{"compound": "Na4Li3Ag2Mg3Te8", "space_group": "P3m1", "method": "r2SCAN", "formation energy from the elements [eV per atom]": -0.94}
{"compound": "tetragonal Be2GeO4", "space_group": "I-42d, tetragonal", "method": "r2SCAN", "self-trapped hole (STH) binding energy [eV]": 0.77, "depth of the hole polaron level [eV]": 2.00}
{"compound": "rhombohedral Y2GeTe4", "space_group": "R-3m, rhombohedral", "method": "r2SCAN+D4", "calculated Eg (direct) [eV]": 1.48}
{"compound": "tetragonal Cd2PCl", "space_group": "I-42d, tetragonal", "method": "r2SCAN", "formation energy from the elements [eV per atom]": -0.59}
{"compound": "rhombohedral IrAg12Au7Zn8(0001) surface", "space_group": "R3m, rhombohedral", "system": "slab: large", "method": "r2SCAN", "r2SCAN-calculated adsorption energy E_ads for OH [eV]": 0.53, "r2SCAN-calculated adsorption energy E_ads for OOH [eV]": 3.65, "ΔEad(OH) − ΔEad(OOH) from DFT with r²SCAN [eV]": -3.12}
{"compound": "orthorhombic MgRh3Ge2(001) surface", "space_group": "Pnma, orthorhombic", "method": "r2SCAN", "r2SCAN energy change on adsorption of H2O without dissociation [eV]": -0.76}
{"compound": "tetragonal Mn15Ge5C4", "space_group": "P4/m, tetragonal", "method": "r2SCAN", "volume [A^3/atom]": 13.2}
{"compound": "rhombohedral TiW3C4", "space_group": "R3m, rhombohedral", "method": "the RPA on formation and cohesion (on r2SCAN's orbitals)", "E_coh (RPA) [eV per atom]": 7.67}
{"compound": "HfMnAs2", "space_group": "P-3m1", "method": "r2SCAN", "formation energy from the elements [eV per atom]": -0.84}
{"compound": "orthorhombic InSn2Bi(001) surface", "space_group": "Pmmn, orthorhombic", "method": "r2SCAN+rVV10", "work function φ [eV]": 4.08}
{"compound": "Fe2Rh3Zn", "space_group": "P-3m1", "method": "r2SCAN", "maximum local magnetic moment [μ_B]": 3.44, "Js [T]": 1.32, "spin polarization ratio at the Fermi energy (absolute value) [%]": 42, "energy by which FM order is favored over the best competing order [meV per magnetic atom]": 180}
{"compound": "orthorhombic CuTaS3", "space_group": "Pnma, orthorhombic", "system": "H interstitial (H_i)", "method": "r2SCAN, against HSE06's band edges", "H⁺ interstitial formation energy at the valence band edge [eV]": 0.44}
{"compound": "cubic LiZrIrSi", "space_group": "F-43m, cubic", "method": "PBEsol", "bulk modulus [GPa]": 171}
{"compound": "Cs2SnSe3", "space_group": "C2/m", "method": "r2SCAN", "theoretical density [g cm⁻³]": 4.18, "energy relative to competing phases [meV atom⁻¹]": -32, "E_coh [eV per atom]": 3.14}
{"compound": "triclinic Mg5Ta4O15", "space_group": "P1, triclinic", "method": "r2SCAN", "formation energy from the elements [eV per atom]": -3.07}
{"compound": "monoclinic La3Y2Hf5N10", "space_group": "C2/m, monoclinic", "method": "PBEsol", "shear modulus of elasticity [GPa]": 139, "E [GPa]": 341}
{"compound": "monoclinic Pb18Ti5TeO36", "space_group": "Cm, monoclinic", "method": "r2SCAN+rVV10", "formation energy from the elements [eV per atom]": -1.64}
{"compound": "monoclinic Nb5Te2Br8", "space_group": "C2/m, monoclinic", "method": "r2SCAN+D4", "formation energy from the elements [eV per atom]": -0.95}
{"compound": "triclinic IrSbPS4Br3", "space_group": "P-1, triclinic", "system": "Mg on the Ir site (MgIr)", "method": "the study of a defect (r2SCAN+rVV10, along one configuration coordinate)", "defect emission linewidth (FWHM) at T = 300 K [eV]": 0.30}
{"compound": "monoclinic NaCrTiO4", "space_group": "P2_1/m, monoclinic", "method": "HSE06", "calculated Eg (direct) [eV]": 3.93}
{"compound": "trigonal Ni3Pt8Cu", "space_group": "P-3m1, trigonal", "method": "r2SCAN", "bulk modulus [GPa]": 234}
{"compound": "CrOF3", "space_group": "P41", "method": "r2SCAN+U+rVV10", "net magnetic moment μ [μB per atom]": 0.20}
{"compound": "MgIn2HfSe4", "space_group": "P2/m", "method": "r2SCAN+rVV10", "net magnetic moment μ [μB per atom]": 0.00}
{"compound": "orthorhombic HgBeF4", "space_group": "Ama2, orthorhombic", "method": "r2SCAN", "theoretical density [g cm⁻³]": 6.44, "energy relative to competing phases [meV atom⁻¹]": 18, "E_coh [eV per atom]": 3.84}
{"compound": "monoclinic MgNiGe2O6", "space_group": "C2/c, monoclinic", "method": "r2SCAN", "bulk modulus [GPa]": 140}
{"compound": "tetragonal CrB2", "space_group": "I4_1/amd, tetragonal", "method": "r2SCAN", "theoretical density [g cm⁻³]": 5.24, "energy relative to competing phases [meV atom⁻¹]": 6, "E_coh [eV per atom]": 5.63, "DOS at the Fermi level [per eV per atom]": 0.39, "experiment": "CrB2 (P6/mmm): density 5.2 g/cm³ (theoretical density)"}
{"compound": "CaMg4O5", "space_group": "R-3m", "system": "(10-17) surface", "method": "r2SCAN", "E_surf [J m-2]": 1.08}
{"compound": "tetragonal LiPt2Ge", "space_group": "I4/mcm, tetragonal", "method": "r2SCAN", "volume [A^3/atom]": 15.0}
{"compound": "L12 Pt3Zn", "space_group": "Pm-3m", "method": "r2SCAN", "volume [A^3/atom]": 14.8, "experiment": "volume 14.75 Å³/atom (diffraction)"}
{"compound": "orthorhombic MoGa2", "space_group": "Cmcm, orthorhombic", "method": "r2SCAN", "bulk modulus [GPa]": 164}
{"compound": "triclinic BiNbO4(012) surface", "method": "r2SCAN", "E_surf [J m-2]": 0.65}
{"compound": "monoclinic PdSi23O48", "space_group": "C2, monoclinic", "method": "r2SCAN", "shear modulus of elasticity [GPa]": 35, "E [GPa]": 80}